Calculated properties

| Crystal | Space group | Theory | B<sub>0</sub> [GPa] | experiment |
|---|---|---|---|---|
| CsGaTe2 | C2/c | DFT (r2SCAN) | 11 | - |
| alpha-CNb<sub>2</sub> | Pnma | DFT (r2SCAN) | 238 | - |
| B2AsP | I-42d | r2SCAN+rVV10 | 158 | - |
| MgO<sub>2</sub>Zn | Pmc2<sub>1</sub> | DFT (r2SCAN) | 137 | - |
| Mn2Si | Fm-3m | DFT (r2SCAN) | 71 | - |
| CoTe2 | P-3m1 | r2SCAN+D4 | 52 | - |
| B<sub>14</sub>O<sub>3</sub>Y<sub>10</sub> | P-3m1 | DFT (r2SCAN) | 164 | - |
| Fe<sub>2</sub>LiNbP<sub>2</sub> | P4/nmm | DFT (r2SCAN) | 117 | - |
| Ba<sub>3</sub>Bi<sub>4</sub>Cs<sub>2</sub> | Pnma | r2SCAN+rVV10 | 23 | - |
| LiO<sub>4</sub>VY | Pnma | r2SCAN+U | 83 | - |
| AlO<sub>4</sub>Ru | P2/c | DFT (r2SCAN) | 234 | - |
| CLi<sub>3</sub>Mn | P4/nmm | DFT (r2SCAN) | 51 | - |
| InAlAs2 | Pna21 | DFT (r2SCAN) | 66 | - |
| Al<sub>8</sub>Co<sub>4</sub>Y | I4/mmm | DFT (r2SCAN) | 126 | - |
| C<sub>2</sub>MoSi | P6<sub>3</sub>mc | DFT (r2SCAN) | 275 | - |
| MnO<sub>4</sub>S | Cmcm | r2SCAN+U | 68 | - |
| AlF<sub>3</sub> | P4<sub>2</sub>/mnm | DFT (r2SCAN) | 86 | AlF3 (R-3c): bulk modulus = 53.06 GPa (powder, 295 K, diamond-anvil X-ray diffraction) |
| CaMnSiO5 | C2/c | DFT (r2SCAN) | 149 | - |
| Zr5Pb3Si | P63/mcm | DFT (r2SCAN) | 109 | - |
| CoF<sub>3</sub> | C2/c | r2SCAN+U | 31 | - |
| GeN<sub>3</sub>Ti<sub>4</sub> | P6<sub>3</sub>/mmc | DFT (r2SCAN) | 225 | - |
| MgV2O3 | Immm | r2SCAN+U | 179 | - |
| Pm3TlC | Pm-3m | r2SCAN+rVV10 | 73 | - |
| Al<sub>10</sub>FeMn | P312 | DFT (r2SCAN) | 93 | - |
| Mn<sub>3</sub>O<sub>4</sub>Sr | Cc | r2SCAN+U | 82 | - |
| B<sub>5</sub>C<sub>2</sub> | P2<sub>1</sub>/c | DFT (r2SCAN) | 266 | - |
| AlBe<sub>3</sub>Mn<sub>12</sub>Nb<sub>8</sub> | P2/m | DFT (r2SCAN) | 104 | - |
| YMnCoSi2 | P4/nmm | DFT (r2SCAN) | 119 | - |
| B8 MnO | - | r2SCAN+U | 156 | MnO (Fm-3m): bulk modulus = 154 GPa (polycrystal, 298 K) |
| V3B4 | Immm | DFT (r2SCAN) | 292 | - |
| Cs<sub>3</sub>HO<sub>8</sub>Se<sub>2</sub> | C2/m | DFT (r2SCAN) | 22 | - |
| Cd<sub>5</sub>FeMg<sub>2</sub>O<sub>16</sub>Sn<sub>4</sub> | P1 | r2SCAN+U | 143 | - |